When NaCaB5O6(OH)6·5H2O (P-1, no. 2) is calculated with vdW-DF-cx, the bulk modulus B0 is 39 GPa. We ran PBE0 on MoI2 (Cmce) (remark: it relaxed far from the starting structure) and found that its calculated VBM–CBM gap is 3.36 eV. Experiment gives HgIn2Se4 (I-4) a band gap of 1.45 eV. We ran PBEsol-1/2 on HgIn2Se4 (I-4) (on the r2SCAN+rVV10 structure) and found that its calculated VBM–CBM gap is 1.62 eV. In experiments on GaTe (C2/m), the volume is 29.94 Å³/atom (diffraction). When monoclinic gallium monotelluride (C2/m, no. 12) is calculated with optB86b-vdW, the average volume per atom is 30.5 Å3/atom.